Simulation summary

Crystal	Symmetry	System	Theory	Remark	Result	experiment
PtTe	R-3m	neutral Te interstitial, 28-atom cell, Pt-rich	rev-vdW-DF2	-	formation energy 2.3 eV	-
MoSeTe	R3m	2D sheet, 1L	rSCAN	doubtful	ionization potential 5.7 eV	-
ZrHfO4	P-4m2	under +1% of biaxial strain in the (001) plane	HSE06@PBE	-	calculated widest gap near the Fermi level 6.112 eV; calculated gap between filled and empty levels 6.112 eV	-
Ti4MoN5	C2/m	neutral Ti vacancy (site 2 of 2), 30-atom cell	DFT (LDA)	-	density of states within about 0.4 eV of the Fermi level 0.354 states/eV per atom	-
2H-tungsten disulphide	P6₃/mmc	2D sheet, 2-layer slab	rev-vdW-DF2	-	calculated band gap 1.4 eV	WS2 (monolayer, P63/mmc): optical gap = 2.01 eV (monolayer, 295 K, photoluminescence)
Ta₃NbS₈	Pmm2	V_Ta× (site 3 of 3), relative to the pure elements, supercell of 24 atoms	PBE+D3(BJ)	-	formation energy 5.7 eV	-
YAl₂Si₂(11-20) slab	P-3m1	thickness t = 6.3 Å	r2SCAN+SOC	-	work function 4.0 eV	-
ruthenium metal(0001) slab	-	thickness t = 4.3 Å	DFT-PBEsol	-	surface energy 2.9 J/m²	-
W₂Mo₂S₅Se₃	Cm	2D sheet, 2-layer slab	HSE06@PBE	-	calculated band gap 1.7 eV	-
eta-AuSn₄	Ccce	-	DFT-PBE	-	density of states within about 0.2 eV of the Fermi level 0.407 states/eV per atom	-
AuSn₂Sb₂(100) slab	Aea2	thickness t = 6.6 Å	DFT-PBE	doubtful: it includes the strain energy of another functional's geometry	surface energy 0.3 J/m²	-
fluorite-type nickel disilicide	-	Ni_Si×, cell size N_atoms = 24	DFT-PBE	-	density of states within about 0.4 eV of the Fermi level 0.332 states/eV per atom	-
GaAl₅N₆	Cm	V_N× (site 3 of 6), relative to the pure elements, supercell of 36 atoms	DFT (r2SCAN)	-	formation energy 6.6 eV	-
B2 LuAu	Pm-3m	(110) surface, 12.3 Å film	DFT-PBEsol	-	surface energy 1.2 J/m²	-
Hf₄TiSe₁₀	C2/m	2D sheet, 1L	PBE+D3(BJ)	-	electron affinity 5.2 eV	-
GaSe	-	Hg substituting for Ga in a sheet, under -1% of biaxial strain in its plane, 12.5% Hg	DFT-PBEsol	doubtful: the moment doesn't fit the electron count, so bands are partly filled on this k-mesh	calculated widest gap near the Fermi level 1.870 eV; calculated gap between filled and empty levels 0.000 eV	-
high-temperature clinoenstatite (MgSiO3)	C2/c	(001) surface, 4.9 Å film	MACE-MPA-0+D3(BJ) (machine-learned potential)	-	surface energy 1.3 J/m²	-
AlBN2	Cm	-	SevenNet-l3i5 (machine-learned potential)	-	formation energy -1.1 eV per atom	-
Al₂SbP	P-4m2	-	DFT-PBE	-	mean electron effective mass 0.21 electron masses	-
nickel(II) telluride	R-3m	2D sheet, 3-layer slab	PBE+D3(BJ)	-	density of states within about 0.2 eV of the Fermi level 0.695 states/eV per atom	-
wurtzite CdTe	P63mc	(10-10) surface, 8.1 Å film	DFT-PBEsol	doubtful: it includes the strain energy of another functional's geometry	surface energy 0.3 J/m²	-
lutetium nickel borocarbide(100) slab	I4/mmm	thickness t = 3.4 Å	PET-OMat-S (machine-learned potential)	-	surface energy 2.1 J/m²	-
Sc₃SbAs₂Se₃Te₆	-	2D sheet	DFT-PBE	doubtful: the cell and its end members may not have kept one structure	energy of mixing from ScSbSeTe2 and ScAsSeTe2 as such sheets -1.493 meV/atom	-
W₃S₅Te	-	2D sheet	HSE06@PBE	doubtful	ionization potential 5.2 eV	-